Compound	Symmetry	System	Functional	Result	measured
InGaS3	R-3	+0.75% strain applied along the [0001] axis	DFT-PBE	theoretical minimum direct band gap 0.402 eV	unstrained InGaS3 (P61): band gap = 2.73 eV (imaging spectroscopic ellipsometry)
LaRh3B	Pm-3m	-	revPBE	density of states within about 0.2 eV of the Fermi energy 0.779 states/eV per atom	-